Ca5Bi2O2 (P4/mmm)
functional: HSE06
volume: 24.2 Å³ per atom

LaRh2Si2N (I4/mmm)
functional: HISS
volume: 15.5 Å³ per atom

CrIr3 (Pm-3m, no. 221)
functional: WC
volume: 13.6 Å³ per atom

disilicon dinitride oxide (Cmc2_1, no. 36)
functional: OFR2
volume: 11.9 Å³ per atom
experiment: volume 11.81 Å³/atom (diffraction)

ZnSnTe2 (R-3m)
functional: PBEsol
volume: 26.6 Å³ per atom

Te2Se (P6_3mc, no. 186), uniaxial [1-100] strain of +3%
functional: rVV10
volume: 31.7 Å³ per atom

B3PAsSb (P3m1)
functional: r2SCAN+SOC
volume: 14.4 Å³ per atom

PbCr2O6 (P-31m, no. 162)
functional: SevenNet-l3i5 (machine-learned potential)
remark: doubtful: it relaxed to a cell whose proportions differ from the given one's by over 8%
volume: 11.5 Å³ per atom

MgZn3S2Se2 (R3m, no. 160)
functional: MACE-MPA-0 (machine-learned potential)
volume: 18.3 Å³ per atom

ordered Sn0.5Si0.5O2 (Cmmm, no. 65)
functional: r2SCAN
volume: 9.9 Å³ per atom

Na2LiRhCl6 (R3, no. 146)
functional: r2SCAN+rVV10+SOC
volume: 22.8 Å³ per atom

AlBAsSb (Pmm2, no. 25), biaxially strained by +1% in the (001) plane
functional: r2SCAN
volume: 21.1 Å³ per atom

AgCu (Pm-3m)
functional: HSE06
volume: 14.9 Å³ per atom

Hg3In3As2PSe3 (Cm, no. 8)
functional: r2SCAN+D3(BJ)-ATM
volume: 28.1 Å³ per atom

full-Heusler Ba2AuSb
functional: PBEsol
volume: 33.4 Å³ per atom

IrCu (Pm-3m, no. 221)
functional: r2SCAN
volume: 12.8 Å³ per atom

BeOsPb (I4mm, no. 107)
functional: PBEsol
volume: 15.7 Å³ per atom

Sc4AsSb2Bi (P2/m, no. 10), biaxially strained by -1.2% in the (001) plane
functional: PBEsol
volume: 23.4 Å³ per atom

Ni2In3 (P-3m1), +0.8% uniaxial strain along [11-20]
functional: r2SCAN
volume: 17.7 Å³ per atom
experiment: unstrained Ni2In3 (P-3m1): volume 17.65 Å³/atom (diffraction)

ordered Cs1.5Rb0.5S (P-4m2, no. 115), at 0.5 GPa
functional: PET-OMat-S (machine-learned potential)
volume: 43.5 Å³ per atom

Ni2AuZn (Cmmm)
functional: PET-OMat-S (machine-learned potential)
volume: 13.3 Å³ per atom

CuHf2P3 (P-4m2, no. 115)
functional: r2SCAN
volume: 16.4 Å³ per atom

Mg2HgSeTe2 (P1, no. 1)
functional: r2SCAN+D3(BJ)
volume: 31.2 Å³ per atom

Tl2H2I3Br (Fmm2, no. 42), biaxially strained by +0.5% in the (001) plane
functional: PET-MAD-S 1.6 (machine-learned potential)
volume: 32.7 Å³ per atom